DFT results

Ca3MoO9Y2 (space group P-3m1); r2SCAN-L; hole eff. mass (directional harmonic avg.): 1.564 m₀
CsNa2NbO4 (space group I-42m); WC (remark: doubtful); hole eff. mass (directional harmonic avg.): 2.364 m₀
BeMg4Te5 (space group I-4); v2-sregTM; hole eff. mass (directional harmonic avg.): 0.431 m₀
vacancy-ordered double perovskite Br6Rb2Se; SCAN (remark: doubtful); hole eff. mass (directional harmonic avg.): 1.090 m₀
ordered Mg0.25Zn0.75S (space group P3m1); r2SCAN+D4; hole eff. mass (directional harmonic avg.): 0.539 m₀
AgLuO2 (space group P6_3/mmc), +1.12% shear, axes [0001] and [1-100]; DFT (PBEsol) (remark: doubtful); hole eff. mass (directional harmonic avg.): 1.255 m₀
C20H8S2 (space group P2_1/c), at a pressure of 6 GPa; r2SCAN+D3(BJ) (remark: doubtful); hole eff. mass (directional harmonic avg.): 9.279 m₀
Al6As5P (space group R3); WC; hole eff. mass (directional harmonic avg.): 0.338 m₀
Cu2C2N2TeSe (space group P3m1); DFT (PBEsol); hole eff. mass (directional harmonic avg.): 0.413 m₀
SeS (space group P1), at 3 GPa; HSE06+D3 (remark: doubtful); hole eff. mass (directional harmonic avg.): 0.433 m₀
CsPbBr3 (space group P4/mbm); DFT (r2SCAN); hole eff. mass (directional harmonic avg.): 0.244 m₀; vs measured: CsPbBr3 (Pnma): hole mass = 0.24 m_e (single crystal, angle-resolved photoelectron spectroscopy)
ordered Si0.5Ge0.5O2 (space group I-4); hybrid DFT (HSE06) (remark: doubtful); hole eff. mass (directional harmonic avg.): 4.671 m₀
BrCl2IPtRb2 (space group Amm2); DFT (r2SCAN) (remark: doubtful); hole eff. mass (directional harmonic avg.): 2.276 m₀
ZrGe3O8 (space group C2/m); DFT (LDA); hole eff. mass (directional harmonic avg.): 1.530 m₀
2H-LiS2Ta, ε_[1-100] = -1.5%, uniaxial; DFT (r2SCAN); hole eff. mass (directional harmonic avg.): 0.572 m₀; strain energy: 2.309 meV atom⁻¹; uniaxial stress σ (positive in tension): -3.154 GPa
Na2InBiI6 (space group R3); DFT (r2SCAN); hole eff. mass (directional harmonic avg.): 0.460 m₀
GaN6ScY4 (space group C2/m); DFT (PBEsol); hole eff. mass (directional harmonic avg.): 0.408 m₀
B2O5Sr2 (space group Immm); DFT (LDA); hole eff. mass (directional harmonic avg.): 1.643 m₀
W3CrO12 (space group Cm); DFT (PBEsol) (remark: doubtful: the cells may differ in a second way, such as a distortion that only some of them made, so their differences needn't come from the stated change); hole eff. mass (directional harmonic avg.): 1.674 m₀
ordered NaSe0.5S0.5 (space group P6_3mc), +1.6% biaxial strain parallel to (10-10), zero out-of-plane strain; DFT (PBEsol); hole eff. mass (directional harmonic avg.): 0.663 m₀; strain energy: 1.580 meV atom⁻¹; average in-plane stress (tensile positive): 0.860 GPa
AsAu2PS8 (space group P-4); vdW-DF-cx; hole eff. mass (directional harmonic avg.): 1.166 m₀
stibnite S3Sb2, ε_[001] = -0.75%, uniaxial; rev-vdW-DF2; hole eff. mass (directional harmonic avg.): 0.768 m₀; strain energy: 0.209 meV atom⁻¹; uniaxial stress σ (positive in tension): -0.348 GPa
C4H7N3Se2 (space group P2_1/c); r2SCAN+D3(BJ) (remark: doubtful: the cells may differ in a second way, such as a distortion that only some of them made, so their differences needn't come from the stated change); hole eff. mass (directional harmonic avg.): 1.061 m₀
C3H6N8 (space group P-1), +2% biaxial strain in the (001) plane, other dimensions held; HISS (remark: doubtful); hole eff. mass (directional harmonic avg.): 3.006 m₀